Calculated properties

Compound, Symmetry, System, observed, Theory, Remark, Result
BaSiF6 (barium fluorosilicate), #166, -, volume 13.08 Å³/atom (diffraction), PBEsol, -, volume per atom 13.0 A^3/atom
WMo2AlN4(11-20) surface, #156, 4.4 Å film, -, HSE06, "doubtful: a missing or small moment may come from starting with too little spin, or none", DOS near E_F (about ±0.2 eV) 0.174 states/eV per atom
Sr2O5I(100) surface, #5, 13.6 Å film, -, r2SCAN, "doubtful: the cells may differ in a second way, such as a distortion that only some of them made, so their differences needn't come from the stated change", vacuum work function 3.65 eV
Sc3IrO, #63, "neutral O vacancy defect, 30-atom cell", -, HSE06, -, DOS near E_F (about ±0.4 eV) 0.555 states/eV per atom
CuGeAsSe, R3m, "(11-20) surface, 3.9 Å film", -, HSE06, -, electron affinity χ 4.01 eV
V3Al, Pm-3n, "In substituting for Al, 1 in 8", -, TPSS, -, DOS near E_F (about ±0.4 eV) 1.434 states/eV per atom
NaLi4NBr2(11-20) surface, #166, 3.8 Å film, -, PBEsol, -, E_surf 0.27 J/m^2
Mg2Zn2Se3Te, #8, "neutral Mg vacancy defect (site 1 of 2), 32-atom cell", -, r2SCAN, "doubtful: the moment doesn't fit the electron count, so bands are partly filled on this k-mesh", total magnetization of the cell 1.496 Bohr magnetons; largest atomic spin magnetic moment 0.422 Bohr magnetons
Ag16SiGe, C2/m, -, -, PBEsol, -, calculated energy gap 0.00 eV
PtAuGa2, #164, "neutral H interstitial, 36-atom cell, from the pure elements", -, r2SCAN+SOC, doubtful: it includes the strain energy of another functional's geometry, formation energy 0.78 eV
TaWMo4P6, #1, "neutral P vacancy defect (site 1 of 2), 36-atom cell, from the pure elements", -, PBEsol, -, formation energy 3.38 eV
BaAl2S4 (barium thioaluminate), -, "thin (100)-oriented layer, about 8 Å thick (on the ordered crystal's own axes), with Se for the outermost S", -, PBEsol, -, electron affinity χ 2.90 eV
MnPt3Sb8, R-3, "(0001) surface, 11.1 Å film", -, GAM, not the ground state; doubtful: it includes the strain energy of another functional's geometry, E_surf 0.39 J/m^2
Mg2Zn3SSe4(11-20) surface, #160, 8.0 Å film, -, LDA, doubtful: it includes the strain energy of another functional's geometry, E_surf 0.58 J/m^2
Rb8Pt2As3P, #8, -, -, PBEsol, -, DOS near E_F (about ±0.4 eV) 0.683 states/eV per atom; ΔH_mix relative to Rb4PtAs2 (R-3m) and Rb4PtP2 (R-3m) -0.137 meV per atom
Ca2ZnGa4Al3, #21, "In atom occupying a Ga lattice site (site 2 of 3), 1 in 12", -, BLYP, -, DOS near E_F (about ±0.4 eV) 0.235 states/eV per atom
SrLaZn2Si2(11-20) surface, #164, 4.2 Å film, -, HISS, -, calculated energy gap 0.00 eV
Al3InAsSb3, #8, -, -, PBEsol, -, ΔE_f -0.16 eV/atom
Ga2Al2BAs5(11-20) surface, #160, 7.8 Å film, -, HSE06, -, calculated energy gap 1.56 eV
FrKCl2, #166, "Ba atom occupying a K lattice site, 1 in 7", -, r2SCAN+rVV10, -, substitution energy 0.34 eV
ZrVSe4, #10, "freestanding sheet, 1 layer", -, HISS, -, DOS near E_F (about ±0.2 eV) 0.235 states/eV per atom; spin polarization near the Fermi level 45.34 %; largest atomic spin magnetic moment 1.870 Bohr magnetons
Li6FeCl8 Suzuki phase, -, "Br atom occupying a Cl lattice site (6-fold site), 12.5% Br", -, PBEsol+DMFT, -, largest long-lived d-shell local moment in the paramagnetic state 3.870 Bohr magnetons; largest instantaneous d-electron local moment 3.887 Bohr magnetons
MgScHfFe, #99, -, -, PET-OMat-S (machine-learned potential), -, volume per atom 19.4 A^3/atom
CaNi2In2(010) surface, #12, 6.0 Å film, -, HSE12s, -, calculated energy gap 0.00 eV